Calculations on cubic CrAlF6 in Fm-3m, no. 225 with MACE-MPA-0 (machine-learned potential) yield a minimum optical phonon frequency ω_min at the Γ point (imaginary modes negative) of -47.63 cm^-1.
With DFT (r2SCAN), we obtain for tetragonal NpFe2Si2 in I4/mmm, no. 139 (remark: doubtful: it relaxed to a cell whose proportions differ from the given one's by over 8%) a near-Fermi-level density of states (DOS, window half-width ≈ 0.2 eV) of 0.493 states/eV per atom, a spin polarization P close to the Fermi level of 30.77 % and a maximum local spin moment of 3.707 Bohr magnetons.
Calculations on monoclinic Ag4Cd2SnGeS8 in Pm, no. 6 (pressurized to 3 GPa) with DFT (r2SCAN) yield a theoretical minimum direct band gap of 0.976 eV.
Calculations on tetragonal MnFe5Ga2 in I4/mmm, no. 139 with r2SCAN-L (remark: doubtful: it includes the strain energy of another functional's geometry) yield a heat of formation of -0.03 eV atom⁻¹.
With hybrid DFT (HSE06), we obtain for rhombohedral Y2PtZnO6 in R-3, no. 148 an effective mass of electrons of 1.34 mₑ.
With PET-MAD-S 1.6 (machine-learned potential), we obtain for orthorhombic ordered Sn0.25Ge0.125Si0.625 in Ima2, no. 46 a heat of formation of 0.13 eV atom⁻¹.
With PBEsol+D3, we obtain for matlockite-type BaFI in P4/nmm a V/N of 27.5 Å³/atom. In the lab, it shows a volume of 28.74 Å³/atom (diffraction).
With DFT (PBEsol), we obtain for monoclinic MgV2P2O10 in C2/m, no. 12 (under uniaxial strain of -1% in the [010] direction) a maximum local spin moment of 0.671 Bohr magnetons, an E(ε) − E(0) of 1.045 meV/atom and a σ (uniaxial, tension positive) of -2.774 GPa.